Task: estimate the DFT-r2SCAN result for a vanadium-for-Cd substitution (site 1 of 2) in ordered Mg$_{0.4}$Cd$_{0.6}$Te [Cm] (1 out of 9).
Answer: calculated largest energy gap near the Fermi level 0.939 eV and calculated electronic gap between occupied and empty levels 0.939 eV
In experiments on Mg0.4Cd0.6Te (alloy, F-43m), the band gap is 2.35 eV (film, 5 K).

Task: estimate the DFT-PBEsol result for the (100) surface of TiMn2Ga5 [I4/mmm] (9.5 Å film).
Answer: mean NN distance 2.565 Å, slab thickness between the outermost nuclei 7.962 Å and smallest interatomic separation 2.484 Å

Q: What does DFT-PBEsol give for a Pd-for-Ir substitution (PdIr) in IrRuY$_4$ [C2/c] (1 out of 4)?
A: The substitutional energy is 0.2 eV.

Task: estimate the vdW-DF-cx result for the (1 0 1) facet of Ir$_5$Mo$_4$V [P4/mmm] (10.8 Å thick).
Answer: average DOS within approximately ±0.2 eV of the Fermi level 0.912 states/eV per atom

Task: estimate the N12 result for Ga$_4$AuPt$_3$Ba$_2$ [P-4m2].
Answer: average DOS within approximately ±0.4 eV of the Fermi level 0.546 states/eV per atom

Task: estimate the DFT-r2SCAN result for the (11-20) facet of SnGeSeTe [R3m] (10.5 Å thick).
Answer: calculated bandgap energy 0.7 eV

Q: What does PET-OMat-S (machine-learned potential) give for CuCrBa$_4$F$_{12}$ [C2/m] (remark: doubtful: the cell and its end members may not have kept one structure)?
A: The enthalpy of mixing ΔH$_{mix}$ from the Cmce end members Ba$_2$CuF$_6$ and Ba$_2$CrF$_6$ is -53.49 meV/atom.

Q: What does PET-OMat-S (machine-learned potential) give for AlHf$_3$C [Cmcm]?
A: The enthalpy of formation is -0.6 eV per atom.